When ScHfH4 (R-3m) is calculated with PET-MAD-S 1.6 (machine-learned potential), the bulk modulus is 100 GPa.

When tetragonal Cs3Tl2Cl5 (P4/mmm) is calculated with DFT (PBE), the computed smallest direct gap is 3.719 eV.

When defect chalcopyrite cadmium gallium selenide (-1% biaxial strain in the (110) plane) is calculated with r2SCAN meta-GGA, the hole mass (harmonic mean over directions) is 0.368 m_e, the energy relative to the unstrained cell is 1.418 meV/atom and the mean in-plane stress, positive in tension is -0.769 GPa.

We ran PET-OMat-S (machine-learned potential) on orthorhombic PdNi3GeSi (Pmma) and found that its formation energy is -0.4 eV per atom.

When a sheet of Tl2Ga2S3Te is calculated with DFT (PBE), the mean distance to the nearest neighbour is 2.493 Å, the height between the outermost atoms is 5.750 Å, the lattice constant a is 3.944 Å and the lattice constant b is 13.70 Å.

We ran DFT (PBEsol) on cubic Cs2NaInCl6 (cesium sodium indium chloride) (Fm-3m) (+0.8% biaxial strain in the (001) plane) (remark: without LO-TO splitting) and found that its highest zone-center phonon frequency is 282 cm⁻¹. In experiments on unstrained Cs2NaInCl6 (Fm-3m), the highest zone-centre phonon is 294.6 cm⁻¹ (single crystal, Raman spectroscopy).

When HfNbIr2O8 (C2/m) (+2% uniaxial strain along [001]) is calculated with DFT (PBE), the longest distance from O to its first shell of neighbours is 2.109 Å and the mean transverse strain is -0.855 %.

When orthorhombic ZnGeN2 (Pna21) (+1.5% biaxial strain in the (001) plane) is calculated with DFT (PBEsol), the longest distance from Ge to its first shell of neighbours is 1.884 Å.

We ran Stillinger-Weber (force field) on monoclinic Cd2Zn2Se3Te (Cm) (-3% biaxial strain in the (001) plane) and found that its volume is 26 Å³ per atom.

We ran DFT-LDA on monoclinic ZrTiSe4 (P2/m) (+3% biaxial strain in the (100) plane, other dimensions held) and found that its computed band gap is 0.0 eV.

When orthorhombic AlTaO4 (aluminium tantalate) (Cmc2_1) (+1.5% uniaxial strain along [001]) is calculated with PET-OMat-S (machine-learned potential), the volume is 12 Å³ per atom. As measured, unstrained AlTaO4 (C2/m) has a volume of 11.73 Å³/atom (diffraction).

When beta-NiMn (-4.5% uniaxial strain along [111]) is calculated with MEAM (force field), the energy relative to the unstrained cell is 19.02 meV/atom and the uniaxial stress, positive in tension is -11.99 GPa.

When Rh2Au2CS (P4mm) is calculated with vdW-DF-cx (remark: doubtful: it includes the strain energy of another functional's geometry), the formation energy is 0.7 eV per atom.

When rhombohedral Hf2CoNiSi2 (R3m) (+1% uniaxial strain along [0001]) is calculated with DFT (PBEsol), the net magnetic moment is 0.1 μB per atom.

We ran DFT (PBEsol) on a 2D sheet of HfZrSeS3O2 (-2% biaxial strain in its plane) (remark: doubtful) and found that its ionization potential is 4.9 eV.

We ran DFT (PBEsol) on rhombohedral Na2Mn3VO8 (R-3m) (at 2 GPa) and found that its density of states within about 0.4 eV of the Fermi level is 0.504 states/eV per atom, its spin polarisation near the Fermi level is 1.02 % and its largest spin moment on one atom is 2.651 μB.

We ran SevenNet-l3i5+D3(BJ) (machine-learned potential) on rhombohedral BiSb3Te6 (R3m) (-0.5% uniaxial strain along [1-100]) and found that its volume is 32 Å³ per atom.

When monoclinic Zn2GeSiN4 (Pc) (+0.5% biaxial strain in the (100) plane) is calculated with DFT (PBE), the longest distance from Zn to its first shell of neighbours is 2.123 Å and the strain normal to the (100) plane is -0.228 %.

When rhombohedral Al2AsP (R3m) is calculated with HSE06@PBE, the computed smallest direct gap is 2.997 eV.

When Mg2SiMoO7 (Cm) is calculated with MACE-MPA-0 (machine-learned potential), the volume is 12 Å³ per atom.

We ran DFT (PBEsol) on B2 TiRu (Pm-3m) and found that its elastic constant C44 is 94.10 GPa.

When monoclinic CrFe4 (C2/m) (+3.6% uniaxial strain along [001]) is calculated with DFT (PBEsol) (remark: doubtful), the volume is 11 Å³ per atom.

We ran rev-vdW-DF2 on a 2D sheet of WAsBr (-1% biaxial strain in its plane) and found that its density of states within about 0.2 eV of the Fermi level is 0.259 states/eV per atom, its energy relative to the unstrained cell is 2.113 meV/atom and its mean in-plane stress, positive in tension is -1.171 N/m.

We ran DFT (PBEsol) on SiO2 (P6422) (+1% uniaxial strain along [11-20], other dimensions held) and found that its energy relative to the unstrained cell is 0.697 meV/atom and its uniaxial stress, positive in tension is 1.971 GPa.

We ran DFT (PBE) on monoclinic Ni3CdGe4O8 (Pm) (remark: not the ground state) and found that its computed band gap is 0.0 eV.

We ran DFT (PBEsol) on orthorhombic Hf2ZrVN4 (Cmmm) (on the lattice of Hf2ZrNbN4) and found that its density of states within about 0.2 eV of the Fermi level is 0.386 states/eV per atom, its spin polarisation near the Fermi level is 6.02 % and its largest spin moment on one atom is 1.042 μB.

When Mg3SSeTe (P3m1) is calculated with DFT (PBE), the density is 3.096 g/cm³, the mean distance to the nearest neighbour is 2.567 Å, the lattice constant a is 4.277 Å, the lattice constant c is 10.55 Å and the mean distance from the Mg site to its 4 nearest neighbours is 2.630 Å.

We ran GW (G0W0@PBE) on monoclinic In2GaAlN4 (Pm) (+2% uniaxial strain along [010]) and found that its computed smallest direct gap is 1.307 eV.

We ran PBEsol+D3(BJ) on tetragonal TlGa2As3 (I-4m2) (on the lattice of TlGa2P3) and found that its computed band gap is 0.0 eV.

When silicon-XII (-1% biaxial strain in the (0001) plane) is calculated with DFT (PBEsol), the volume is 18 Å³ per atom. In experiments on unstrained Si (Fd-3m), the volume is 20.02 Å³/atom (diffraction).

We ran MACE-MPA-0+D3(BJ) (machine-learned potential) on rhombohedral Sc2Se3 (scandium(III) selenide) (R-3m) (remark: without LO-TO splitting) and found that its highest zone-center phonon frequency is 289 cm⁻¹.

When a 2D sheet of MoW3Se6Te2 (+1% uniaxial strain in its plane, at right angles to a shortest lattice vector) is calculated with r2SCAN meta-GGA (remark: doubtful), the ionization potential is 4.9 eV.